[LDA] zinc-blende InP in F-43m, -1.5% biaxial strain in the (001) plane (remark: without LO-TO splitting): ω_max(Γ) = 315 cm-1 [expt.: unstrained InP (zinc blende, F-43m): highest zone-centre phonon 302 cm⁻¹ (confocal micro-Raman)]
[GGA-PBEsol] CuPt-ordered In0.5Ga0.5Sb, +2% uniaxial strain along [11-20], other dimensions held (remark: without LO-TO splitting): ω_max(Γ) = 198 cm-1
[MACE-MPA-0 (machine-learned potential)] WTaCAl in R3m (remark: without LO-TO splitting): ω_max(Γ) = 513 cm-1
[PET-OMat-S (machine-learned potential)] Li2La2GaSi2 in Cmc21 (remark: without LO-TO splitting): ω_max(Γ) = 423 cm-1
[PET-MAD-S 1.6 (machine-learned potential)] LiSbTa2N4 in I-4m2 (remark: without LO-TO splitting): ω_max(Γ) = 555 cm-1
[Tersoff (force field)] ordered Si0.5Ge0.5 in P3m1, +2% uniaxial strain along [0001], other dimensions held (remark: without LO-TO splitting): ω_max(Γ) = 492 cm-1 [expt.: Si0.5Ge0.5 (diamond-type random alloy, Fd-3m): highest zone-centre phonon 490 cm⁻¹ (film, 300 K, Raman scattering)]
[SevenNet-0 (machine-learned potential)] Mn6PbGaC2 in P4/mmm (remark: without LO-TO splitting): ω_max(Γ) = 580 cm-1
[PBE+D3] rhombohedral Bi2Se3 in R-3m, at 1.5 GPa (remark: without LO-TO splitting): ω_max(Γ) = 184 cm-1 [expt.: Bi2Se3 (rhombohedral, R-3m) at ambient pressure: highest zone-centre phonon 174 cm⁻¹ (Raman spectroscopy)]
[PET-OMat-S (machine-learned potential)] BaMgCd4Sb4 in P2/m (remark: without LO-TO splitting): ω_max(Γ) = 147 cm-1
[PBE+D3] La3HgN in Pm-3m, at 1 GPa (remark: without LO-TO splitting): ω_max(Γ) = 320 cm-1
[Stillinger-Weber (force field)] wurtzite CdSe in P63mc, -0.5% uniaxial strain along [0001] (remark: without LO-TO splitting): ω_max(Γ) = 260 cm-1
[Stillinger-Weber (force field)] ordered ZnS0.2Te0.8 in R3m (remark: without LO-TO splitting): ω_max(Γ) = 399 cm-1
[PET-MAD-S 1.6 (machine-learned potential)] ordered GeS0.5Se0.5, two-dimensional crystal, -1% biaxial strain in its plane (remark: doubtful: it relaxed to a cell whose proportions differ from the given one's by over 8%; without LO-TO splitting): ω_max(Γ) = 332 cm-1
[SevenNet-0 (machine-learned potential)] TiIr3O8 in P2/m (remark: without LO-TO splitting): ω_max(Γ) = 707 cm-1
[PET-OMat-S (machine-learned potential)] CuCrHfSe4 in P2/m (remark: without LO-TO splitting): ω_max(Γ) = 252 cm-1
[r²SCAN] Rb5CuSe3 in P-62m, +3% biaxial strain in the (11-20) plane (remark: without LO-TO splitting): ω_max(Γ) = 180 cm-1